{"compound": "Cd2HgZnTe4", "space_group": "Pmm2", "method": "PET-OMAD-S (machine-learned potential)", "volume per atom [A^3/atom]": 33}
{"compound": "In3Al2P2As3", "space_group": "R3m", "method": "DFT (LDA)", "volume per atom [A^3/atom]": 24}
{"compound": "Ir2CuAl6", "space_group": "P-3m1", "method": "TM", "volume per atom [A^3/atom]": 16}
{"compound": "AlBN2", "space_group": "P3m1", "system": "+0.5% biaxial strain in the (0001) plane", "method": "DFT-r2SCAN", "volume per atom [A^3/atom]": 8}
{"compound": "BaZrO3", "space_group": "R-3", "method": "DFT-PBEsol", "volume per atom [A^3/atom]": 16, "expt.": "BaZrO3 (Pm-3m): volume 14.73 Å³/atom (diffraction)"}
{"compound": "NaCaAs", "space_group": "F-43m", "method": "SCAN", "volume per atom [A^3/atom]": 28}
{"compound": "M'-LuTaO4", "method": "DFT-r2SCAN", "volume per atom [A^3/atom]": 12, "expt.": "volume 11.92 Å³/atom (diffraction)"}
{"compound": "Tl4InP3S3", "space_group": "Pmm2", "method": "PET-OMat-S (machine-learned potential)", "volume per atom [A^3/atom]": 29}
{"compound": "SrCu2SiS4", "space_group": "I-42m", "system": "+2.4% biaxial strain in the (001) plane", "method": "DFT-HSE06", "volume per atom [A^3/atom]": 20}
{"compound": "Y4RuNi", "space_group": "I422", "method": "BLYP", "volume per atom [A^3/atom]": 25}
{"compound": "CoNiGeSi", "space_group": "Pmc21", "method": "DFT-r2SCAN", "volume per atom [A^3/atom]": 12}
{"compound": "PbGe2", "space_group": "Imm2", "method": "DFT-PBEsol", "volume per atom [A^3/atom]": 28}
{"compound": "Ti2RhCuAl2", "space_group": "P-6m2", "method": "optB88-vdW", "volume per atom [A^3/atom]": 15}
{"compound": "MnZrO3", "space_group": "R-3", "method": "PET-OMat-S (machine-learned potential)", "volume per atom [A^3/atom]": 13}
{"compound": "Mg2La2Pd", "space_group": "I4/mmm", "system": "+3% biaxial strain in the (001) plane", "method": "DFT-PBEsol", "volume per atom [A^3/atom]": 27}
{"compound": "Cd5SSe3Te", "space_group": "I4mm", "method": "vdW-DF-cx", "volume per atom [A^3/atom]": 23}
{"compound": "TaW5", "space_group": "Cmmm", "system": "at 6 GPa", "method": "CHGNet 0.3.0 (machine-learned potential)", "volume per atom [A^3/atom]": 16}
{"compound": "Cu2FeCl4", "space_group": "I-42m", "method": "r²SCAN+rVV10", "volume per atom [A^3/atom]": 21}
{"compound": "InTiAl2Sb4", "space_group": "I-4", "method": "DFT-PBEsol", "volume per atom [A^3/atom]": 31}
{"compound": "ScGa3N3As", "space_group": "P3m1", "method": "DFT-r2SCAN", "volume per atom [A^3/atom]": 15}
{"compound": "Zr6SeS3", "space_group": "Amm2", "method": "r²SCAN+rVV10", "volume per atom [A^3/atom]": 20}
{"compound": "GaAl4AsSb4", "space_group": "R3m", "method": "PET-OMAD-S (machine-learned potential)", "volume per atom [A^3/atom]": 28}
{"compound": "Th2NAsO", "space_group": "P3m1", "method": "SevenNet-0 (machine-learned potential)", "volume per atom [A^3/atom]": 20}
{"compound": "MgSc2Pt2", "space_group": "Immm", "method": "PET-OMat-S (machine-learned potential)", "volume per atom [A^3/atom]": 19}
{"compound": "ZrTi2C", "space_group": "Cmmm", "method": "r²SCAN+rVV10+SOC", "volume per atom [A^3/atom]": 16}
{"compound": "Al4P2AsSb", "space_group": "I-4", "method": "DFT-r2SCAN", "volume per atom [A^3/atom]": 23}
{"compound": "BeZn4S3Te2", "space_group": "R3m", "system": "-1% biaxial strain in the (10-10) plane", "method": "DFT-HSE06", "volume per atom [A^3/atom]": 22}
{"compound": "Au3Ga3S3Te2Se", "space_group": "P31m", "method": "HSE06+D3(BJ)", "volume per atom [A^3/atom]": 23}
{"compound": "B3NP2", "space_group": "Imm2", "system": "-1.5% uniaxial strain along [010]", "method": "PET-MAD-S 1.6 (machine-learned potential)", "volume per atom [A^3/atom]": 10}
{"compound": "Sr2LaNbO6", "space_group": "C2/m", "method": "BEEF-vdW", "volume per atom [A^3/atom]": 16}
{"compound": "Zr3Rh", "space_group": "Pm-3n", "method": "DFT-r2SCAN", "volume per atom [A^3/atom]": 20}
{"compound": "BeSiB", "space_group": "F-43m", "method": "HISS", "volume per atom [A^3/atom]": 10}